Mn2Sn (P63/mmc): calculated and measured properties

### Net moment
| source | value | notes |
|---|---|---|
| DFT-r2SCAN | 0 μB/atom | calculated |
| expt. | 0.9 μB | saturation moment per atom |

### Volume
| source | value | notes |
|---|---|---|
| DFT-r2SCAN | 17.75 Å³/atom | calculated |
| expt. | 15.48 Å³/atom | diffraction |